Simulation summary

We ran PBEsol on Pb<sub>4</sub>S<sub>3</sub>Se<sub>2</sub>Sn [I4/mmm] (uniaxial strain ε = +1% along [110]) and found that its volume per atom is 27 A^3/atom.

When ordered HfPtS<sub>0.5</sub>Se<sub>3.5</sub> [P3m1] is calculated with rev-vdW-DF2, the D<sub>calc</sub> is 8.116 g/cm3, the mean nearest-neighbor separation is 2.576 Å, the unit cell dimension a is 3.727 Å, the c-axis lattice parameter is 22.65 Å and the Pt-site bond length averaged over the 6 nearest neighbours is 2.519 Å.

We ran PBEsol on AgCu<sub>2</sub>O<sub>4</sub> [P-1] (P-1-type order, 50% pairs of dissimilar atoms) and found that its average DOS within approximately ±0.4 eV of the Fermi level is 0.422 states/eV per atom and its energy per atom referenced to the P-1-ordered phase with 67% unlike pairs is 28.13 meV atom⁻¹.

We ran HSE06 on FeK<sub>2</sub>O<sub>6</sub>Ru [R3m] and found that its largest local spin magnetic moment μ<sub>spin</sub> is 1.897 μB.

We ran LDA on LiTiRhSn [F-43m] (on the lattice of LiZrRhSn) and found that its Voigt–Reuss–Hill shear modulus is 50.96 GPa, its polycrystalline Young's modulus (Hill) is 130.8 GPa, its elastic modulus C<sub>11</sub> is 145.5 GPa, its elastic modulus C<sub>12</sub> is 78.13 GPa and its elastic modulus C<sub>44</sub> is 67.24 GPa.

When HKSn [P2<sub>1</sub>/m] is calculated with HSE06, the calculated smallest direct gap is 0.886 eV.

When tetragonal Mo2B [I4/mcm] (+1% uniaxial strain along [001]) is calculated with PET-OMAD-S (machine-learned potential), the volume per atom is 12 A^3/atom. Experimentally, unstrained Mo2B (I4/mcm) has a volume of 12.15 Å³/atom (diffraction).

We ran r2SCAN on CaFeGe<sub>2</sub> [Cmcm] and found that its average DOS within approximately ±0.2 eV of the Fermi level is 0.494 states/eV per atom and its largest local spin magnetic moment μ<sub>spin</sub> is 2.405 μB.

When Ba3In2P4 [C2/c] is calculated with HSE06, the calculated smallest direct gap is 1.840 eV.

When RbPdAu3C6N6 [P312] (on the lattice of KPdAu3C6N6) is calculated with r2SCAN, the mean nearest-neighbor separation is 1.472 Å and the Rb-site bond length averaged over the 6 nearest neighbours is 2.924 Å.

When AgInSb [R3m] is calculated with PET-OMAD-S (machine-learned potential), the elastic modulus C<sub>44</sub> is 12.38 GPa, the ν<sub>VRH</sub> is 0.450, the longitudinal wave speed c<sub>L</sub> in a polycrystal is 2.808 km s⁻¹, the polycrystalline transverse sound velocity is 0.851 km s⁻¹ and the Θ<sub>D</sub> (elastic) is 101.5 K.

When Rh3NiGa2 [P-3m1] is calculated with MACE-MPA-0 (machine-learned potential), the elastic modulus C<sub>44</sub> is 55.05 GPa, the ν<sub>VRH</sub> is 0.369, the longitudinal wave speed c<sub>L</sub> in a polycrystal is 5.152 km s⁻¹, the polycrystalline transverse sound velocity is 2.349 km s⁻¹ and the Θ<sub>D</sub> (elastic) is 330.9 K.

When Al<sub>4</sub>NiPt<sub>2</sub> [R-3m] is calculated with PBEsol, the calculated band gap E<sub>g</sub> is 0.0 eV.

We ran r2SCAN on CoF<sub>6</sub>Ru [P312] and found that its net spin moment is 0.6 Bohr magnetons per atom.

We ran PBEsol on FeCo2Ga [P4/mmm] and found that its net spin moment is 1.2 Bohr magnetons per atom. Measurements on FeCo2Ga (Fm-3m) find a saturation moment per atom of 1.29 μB.

We ran PBEsol on As<sub>3</sub>BiPd<sub>4</sub>Sr<sub>2</sub> [P-4m2] and found that its enthalpy of formation is -0.7 eV per atom.